Simulation summary

SevenNet-l3i5 (machine-learned potential) run on CoCuInSb [Pmn2₁] finished: enthalpy of formation = -0.01 eV per atom
PET-OMat-S (machine-learned potential) run on N₂SnZn [P3m1], (11-20) slab, 5.1 Å film finished: surface energy per unit area = 1.21 J/m2
DFT-PBE run on half-Heusler PdSbY [F-43m] finished: lattice constant a = 6.604 Å [expt.: a = 6.497 Å (MgAgAs type (half-Heusler))]
DFT (LDA) run on MnP-type NiSi [Pnma], (001) slab, 13.7 Å film finished: workfunction = 4.64 eV [expt.: NiSi (Pnma): work function 4.84 eV (approximate value)]
DFT-PBEsol run on Li₂Sn₅ [P4/mbm] finished: lattice constant a = 10.21 Å, c lattice constant = 3.077 Å, mass density = 6.284 g cm⁻³, average nearest-neighbour interatomic distance = 2.993 Å, shortest interatomic distance = 2.940 Å [expt.: a = 10.274, c = 3.125 Å (diffraction)]
rVV10 run on Si₃Sn [Pmn2₁], (100) slab, 6.0 Å film, hydrogen-capped finished: CBM depth below vacuum = 3.47 eV
DFT-PBE run on CdO₂Zn [P3m1], neutral vacant oxygen site (next to 1 Cd and 3 Zn), 36-atom cell finished: mean radial displacement of the defect's first coordination shell (positive outward) = 0.023 Å, maximum displacement of a host atom from its unrelaxed position = 0.453 Å
DFT-r2SCAN run on α-cristobalite SiO2 [P41212] finished: calculated bandgap energy = 6.21 eV [expt.: SiO2 (phase not stated): band gap 9.0 eV (indirect)]
DFT-PBEsol run on costibite CoSSb [Pmn2₁], bismuth-for-antimony substitution, 1 in 8 finished: lattice constant a = 3.586 Å, length of lattice vector b = 4.808 Å, c lattice constant = 5.773 Å, average distance from the dopant site to its 4 nearest neighbors = 2.555 Å, change in average atomic volume = 0.924 %
DFT-PBEsol run on Al₂Ga₄N₃P₃ [Pm] finished: lattice constant a = 6.071 Å, length of lattice vector b = 3.491 Å, c lattice constant = 8.604 Å, mass density = 4.260 g cm⁻³, average nearest-neighbour interatomic distance = 2.050 Å, ∠(a, c) of the conventional cell = 90.35 degrees
DFT-HSE06 run on rock-salt SrO [Fm-3m], (110) surface, 5.4 Å film finished: IP = 3.63 eV
DFT-PBE run on cassiterite (O₂Sn), neutral vacant tin site, 24-atom cell, Sn-rich finished: defect formation enthalpy ΔH_f = 11.58 eV
PET-OMat-S (machine-learned potential) run on Al2NP [R-3m], (11-20) surface, 4.7 Å film finished: surface energy per unit area = 1.08 J/m2
DFT-PBE run on C₂SiTa [P3m1], neutral vacant carbon site (site 6 of 6), 36-atom cell finished: mean radial displacement of the defect's first coordination shell (positive outward) = 0.022 Å, maximum displacement of a host atom from its unrelaxed position = 0.586 Å
DFT-PBE run on Cu [Fm-3m], (111) surface, 6.3 Å film finished: surface energy per unit area = 1.38 J/m2 [expt.: Cu (Fm-3m): mean surface energy 1.7 J/m² (approximate, solid-vapour)]
SevenNet-l3i5 (machine-learned potential) run on N₂TaV [Imm2], (100) slab, 5.7 Å film finished: surface energy per unit area = 2.54 J/m2
DFT-PBEsol run on Cu₅Ni [Cmmm], (010) slab, 5.3 Å film finished: workfunction = 4.79 eV
PET-OMat-S (machine-learned potential) run on Al₆Co [Immm] finished: K_0 = 95 GPa
DFT-PBE run on ZnTe [F-43m], (110) surface, 8.6 Å film (remark: doubtful: it includes the strain energy of another functional's geometry) finished: surface energy per unit area = 0.22 J/m2 [expt.: surface energy 0.56 J/m² ((110) face, fracture energy, fracture experiments)]
PBE+D3(BJ) run on WMoTe4 [P21/m], Sb substituting for Te (site 1 of 4), 6.25% Sb finished: density of states within about 0.4 eV of the Fermi energy = 0.326 states/eV per atom
DFT-PBEsol run on O₂Ti-II finished: V/N = 10.2 Å3/atom [expt.: O2Ti (P42/mnm): volume 10.41 Å³/atom (diffraction)]
PBE0 run on diamond (C), neutral hydrogen at an interstitial site, 32-atom cell (remark: doubtful) finished: calculated largest energy gap near the Fermi level = 2.295 eV [expt.: undoped C (diamond, Fd-3m): band gap 5.4 eV (298 K)]
DFT-PBEsol run on FH₃Hf₂Te₂ [Fmmm] (remark: doubtful: the cell and its end members may not have kept one structure) finished: excess enthalpy over a mechanical mixture of P4/mmm HfTeF₂ and P4/mmm HfTeH₂ = 16.35 meV atom⁻¹
DFT-PBEsol run on PbHgS2 [R3m], (11-20) surface, 6.1 Å film finished: CBM depth below vacuum = 4.06 eV